We ran MACE-MPA-0 (machine-learned potential) on the lithium magnesium zinc hydride Li2MgZnH6 [No. 146] and found that its shear modulus (Hill average) is 17.72 GPa, its Young's modulus (Hill average) is 46.74 GPa, its highest zone-centre vibration of the computed cell is 1428 cm⁻¹, its Poisson's ratio (Hill average) is 0.319, its longitudinal speed of sound in a polycrystal is 5.855 km/s and its transverse speed of sound in a polycrystal is 3.020 km/s.

When In5N2PSbAs [Cm] is calculated with MACE-MPA-0 (machine-learned potential), the volume is 23.5 Å³ per atom.

When WO2 [P21/c] is calculated with r2SCAN meta-GGA, the mean distance from W to its 7 nearest neighbours is 2.071 Å.

When In2GaAs2Bi [No. 8] is calculated with HSE06 hybrid DFT, the density of states within about 0.2 eV of the Fermi level is 0.015 states/eV per atom.

We ran DFT (PBEsol) on the silver thallium aluminum fluoride AgTl2AlF6 [No. 225] and found that its formation energy is -2.33 eV per atom.

We ran r2SCAN+SOC on In3Al2AsSb4 [No. 160] and found that its calculated band gap is 0.00 eV.

When MgZn2STe2 [No. 44] is calculated with DFT (PBEsol) (remark: doubtful), the static dielectric constant is 10.1.

We ran r2SCAN+rVV10 on RuPtNiAl3 [P4mm] and found that its formation energy is -0.84 eV per atom.

We ran DFT (PBEsol) on BaCaOTe [P63mc] and found that its calculated band gap is 2.19 eV.

We ran r2SCAN meta-GGA on the silver lead bromide AgPbBr3 [No. 6] (biaxially strained by +2.4% in the (001) plane) and found that its lowest optical phonon at the zone centre (negative if imaginary) is 19.52 cm⁻¹, its mean electronic relative permittivity is 3.976 and its long-wavelength refractive index (mean over directions) is 1.994.

We ran DFT (PBEsol) on BaMg4Ga2Si [P4/mmm] and found that its lowest optical phonon at the zone centre (negative if imaginary) is 85.30 cm⁻¹.

We ran PET-OMAD-S (machine-learned potential) on zinc aluminate spinel (uniaxial strain ∥ [110]: -2.25%, transverse dimensions constant) and found that its lowest optical phonon at the zone centre (negative if imaginary) is 181.8 cm⁻¹.

We ran DFT (PBEsol) on RbBiCl3F [Cm] (remark: without LO-TO splitting) and found that its highest zone-center phonon is 272 cm⁻¹.

We ran HSE06 hybrid DFT on Li5AgCu4 intermetallic [No. 65] (ε_[100] = -2.25%, uniaxial) and found that its volume is 14.2 Å³ per atom.

As measured, TiN (Fm-3m) has a volume of 9.49 Å³/atom (diffraction). We ran MS-B86bl on titanium mononitride [No. 194] and found that its volume is 11.3 Å³ per atom.

We ran DFT (PBEsol) on Ba4Zn4SiGePb2 [Imm2] and found that its longitudinal speed of sound in a polycrystal is 3.449 km/s, its transverse speed of sound in a polycrystal is 2.014 km/s and its elastic Debye temperature is 216.1 K.